formula; symmetry; experiment; method; atomic volume [Å^3/atom]
Hf2NF2; P-3m1, No. 164; -; r²SCAN+rVV10; 12.4
Ta2W2O11; C2, No. 5; -; r²SCAN+rVV10; 14.6
rock-salt calcium telluride; Fm-3m, No. 225; volume 31.93 Å³/atom (diffraction); HSE06; 32.5
Li3PaO4; Pm-3n; -; r2SCAN; 9.9
Co5Zn8; I-43m, No. 217; -; r2SCAN; 12.5
SrPd2Sn; P63/mmc, No. 194; -; r2SCAN; 23.9
Pt7AuO15F; P31, No. 144; -; B3LYP; 10.5
As4S3 (tetraarsenic trisulfide); P21/m, No. 11; As4S3 (Pnma): volume 26.08 Å³/atom (diffraction); r²SCAN+rVV10; 26.6